compound & symmetry & case & observed & functional & average volume per atom [Å^3/atom] \\
\hline
γ-nickel & - & - & volume = 10.94 Å³/atom (293 K, diffraction) & MACE-MPA-0 (machine-learned potential) & 10.9 \\
C10H10Fe & P21/c & - & - & r2SCAN+D3(BJ) & 8.8 \\
hexagonal NiZn$_2$Al & P6$_3$/mmc & - & - & OFR2 & 13.4 \\
monoclinic AgCdAlTe$_3$ & Cm & +1.6% biaxial strain in the (001) plane & - & PET-MAD-S 1.6 (machine-learned potential) & 32.6 \\
orthorhombic V$_5$Rh$_6$Ni & Immm & - & - & hybrid DFT (HSE06) & 13.0 \\
monoclinic LaLuCu$_2$O$_5$ & Cm & +3.6% uniaxial strain along [010] & - & MACE-MPA-0 (machine-learned potential) & 13.2 \\
tetragonal InMn$_2$Rh$_3$ & P4/mmm & - & - & DFT (r2SCAN) & 14.8 \\
rhombohedral In$_2$B$_2$Al$_3$As$_7$ & R3m & - & - & PET-OMat-S+D3(BJ) (machine-learned potential) & 21.7 \\